Simulation summary

[PET-OMat-S (machine-learned potential)] V3Mn3Sn2 in P-6m2: energy of formation = -0.01 eV/atom
[PET-OMat-S (machine-learned potential)] HgMgS2 in No. 186: volume = 25.0 Å³/atom
[PBEsol+D3] HgSSeZn in No. 160, 1 + 1 superlattice (remark: doubtful): elastic constant C44 = 12.72 GPa, Poisson's ratio (Hill average) = 0.390, longitudinal speed of sound in a polycrystal = 3.553 km/s, transverse speed of sound in a polycrystal = 1.507 km/s, elastic Debye temperature = 176.8 K
[DFT-LDA] CHf2NTi2 in No. 119, 1 + 1 superlattice: density of states within about 0.4 eV of the Fermi level = 0.562 states/eV per atom
[PET-OMat-S+D3(BJ) (machine-learned potential)] InMgN3Si in No. 9: shear modulus (Hill average) = 85.70 GPa, Young's modulus (Hill average) = 217.3 GPa, highest zone-centre vibration of the computed cell = 869.2 cm⁻¹, Poisson's ratio (Hill average) = 0.268, longitudinal speed of sound in a polycrystal = 7.510 km/s, transverse speed of sound in a polycrystal = 4.228 km/s
[B3LYP] Ag2LaO4Sc in No. 10, 1 + 1 superlattice: calculated band gap = 4.25 eV
[SCAN] GeRh in No. 62 (remark: doubtful: it includes the strain energy of another functional's geometry): energy of formation = -0.66 eV/atom; vs expt.: formation enthalpy -110 kJ/mol (by direct synthesis calorimetry)
[PBE+D3(BJ)] SSeW in No. 187, 4 + 4 superlattice: mean electronic relative permittivity = 12.43, long-wavelength refractive index (mean over directions) = 3.525
[DFT (PBE)] C3N3Nb5Ta in No. 189, 2 + 2 superlattice (remark: doubtful: it includes the strain energy of another functional's geometry): energy of formation = -0.89 eV/atom
[DFT (PBEsol)] B2FeNi in No. 38: density of states within about 0.4 eV of the Fermi level = 0.457 states/eV per atom, spin polarisation near the Fermi level = -4.85 %, largest spin moment on one atom = 0.933 μB
[vdW-DF-cx] NbS2, 2D form, two layers, turned 180°, S over a hollow: density of states within about 0.2 eV of the Fermi level = 0.821 states/eV per atom
[DFT (PBE)] AgAuCo2Fe4 in No. 47, 2 + 2 superlattice: density of states within about 0.4 eV of the Fermi level = 0.821 states/eV per atom, spin polarisation near the Fermi level = -57.81 %, largest spin moment on one atom = 2.707 μB